Simulation summary

compound & symmetry & case & theory & remark & result & observed \\
\hline
monoclinic MnZrHfSi2 & C2/m & - & r²SCAN & - & DOS near EF (about ±0.4 eV) 0.661 states/eV per atom; Hill-averaged shear modulus GH 98.29 GPa; polycrystalline Young's modulus (Hill) 246.8 GPa; Poisson's ratio νH in the Hill approximation 0.255; isotropic aggregate VP 6.146 km s⁻¹; polycrystalline transverse sound velocity 3.523 km s⁻¹ & - \\
L12 FePd3 & Pm-3m & Al substituting for Fe, 1 in 8 & r2SCAN+rVV10 & - & substitution energy E_sub -1.76 eV & - \\
cubic GaZnAg2Zr12 & Fm-3 & - & r²SCAN & - & DOS near EF (about ±0.4 eV) 0.952 states/eV per atom; mixing enthalpy with respect to Pm-3 Zr6AgGa and Pm-3 Zr6AgZn -0.356 meV/atom & - \\
orthorhombic Ga2Zr5Sb & Fmmm & neutral zirconium-on-gallium antisite, 32 atoms/cell & r²SCAN & - & average outward relaxation of the first-neighbor shell around the defect 0.066 angstrom; displacement d_max of the most displaced host atom 0.209 angstrom & - \\
AlB2N3 & Pm & neutral Al vacancy (site 2 of 2), 48-atom cell & DSH & doubtful & calculated widest gap in the density of states around EF 2.639 eV & - \\
Cd4SnSe5 & I4/mmm & - & PET-MAD-S 1.6 (machine-learned potential) & without LO-TO splitting & highest optical phonon frequency at Γ 165 cm⁻¹ & - \\
In2Ga3P5 & I-4m2 & (100) surface, 7.9 Å film & r²SCAN & - & surface energy per unit area 0.79 J m⁻² & - \\
tetragonal Cu4Ti3 & I4/mmm & - & r2SCAN+rVV10 & - & DOS near EF (about ±0.4 eV) 0.473 states/eV per atom; spin polarisation in the vicinity of the Fermi level 3.67 %; maximum local spin moment 0.403 μ_B & ordered moment 0.17 μB (single crystal, for Ti, 5 K, single-crystal neutron diffraction) \\
AgHg2GaTe4 & I-42m & Cu substituting for Hg, 1 in 8 & BEEF-vdW & doubtful: it includes the strain energy of another functional's geometry & substitution energy E_sub 0.19 eV & - \\
hexagonal In2MgAs2 & P63/mmc & (10-10) surface, film thickness 10.5 Å & PET-OMat-S (machine-learned potential) & - & surface energy per unit area 0.67 J m⁻² & - \\
monoclinic AgCuAu2S8 & P2 & - & GGA-PBEsol & - & cell volume per atom 18.9 Å3/atom & - \\
Ga2Al4As3Sb3 & P3m1 & neutral As vacancy (next to 4 Al), 48-atom cell, from the pure elements & r²SCAN & - & energy of formation 4.12 eV & - \\
monoclinic ordered Hf0.5Zr0.5SSe & C2/m & isolated sheet, layer count 2 & SCAN+rVV10 & - & ionization potential 6.22 eV & - \\
orthorhombic AlGa5P5Sb & Pmm2 & - & HSE & - & calculated widest gap in the density of states around EF 1.489 eV; calculated energy separation between the highest filled and lowest empty states 1.489 eV & - \\
Ba2SrB2O6 & C2/m & neutral Sr-on-Ba antisite, 33-atom cell, from the pure elements & MACE-MPA-0 (machine-learned potential) & - & energy of formation 0.07 eV & - \\
orthorhombic BiInTe & Pnma & substitutional bromine impurity at the tellurium site, 1/8 substitution & GGA-PBEsol & doubtful: it relaxed to a cell whose proportions differ from the given one's by over 8% & calculated energy separation between the highest filled and lowest empty states 0.000 eV & - \\